Task: estimate the BEEF-vdW result for SiC (silicon carbide) (#156) (+1.5% biaxial strain parallel to (112̄0)).
Answer: volume 11 Å³ per atom
As measured, unstrained SiC (24-layer polytype, R3m) has a volume of 10.37 Å³/atom (diffraction).

Task: estimate the mBJ result for CsPbIrH₆ (#156) (remark: doubtful).
Answer: hole mass (harmonic mean over directions) 7.888 m_e

Q: What does DFT-HSE06 give for ScIrSn (F-43m) (remark: without LO-TO splitting)?
A: The top optical phonon is 224 cm⁻¹.

Q: What does DFT-r2SCAN give for TiFeCoSi (#216) (-0.75% biaxial strain parallel to (001)) (remark: without LO-TO splitting)?
A: The top optical phonon is 348 cm⁻¹.

Task: estimate the DFT-r2SCAN result for Ga2AlP2Bi (Imm2).
Answer: volume 24 Å³ per atom

Task: estimate the CHGNet 0.3.0 (machine-learned potential) result for ordered Ta₂.₅Nb₀.₅C₂ (#83) (P = 3 GPa) (remark: without LO-TO splitting).
Answer: top optical phonon 565 cm⁻¹

Q: What does DFT-PBEsol give for SrSnS₂ (#6)?
A: The mean distance from the Sn site to its 3 nearest neighbours is 2.729 Å.

Task: estimate the DFT-r2SCAN result for HgSnF₆ (#148) (lattice fixed to that of HgPbF₆) (remark: without LO-TO splitting).
Answer: top optical phonon 586 cm⁻¹

Q: What does DFT-r2SCAN give for Cs₃TeO₄Cl (#215) (remark: doubtful)?
A: The hole mass (harmonic mean over directions) is 4.320 m_e.

Q: What does PET-OMat-S (machine-learned potential) give for Mg₆HgS₆Se (#160) (remark: without LO-TO splitting)?
A: The top optical phonon is 385 cm⁻¹.

Q: What does HSEsol give for MnRh₂Ga (#225) (uniaxially strained by -1.5% along [001])?
A: The net moment is 1.2 μB per atom.

Q: What does DFT-PBEsol give for ZrNbMoIr (#216)?
A: The elastic Debye temperature is 380.7 K.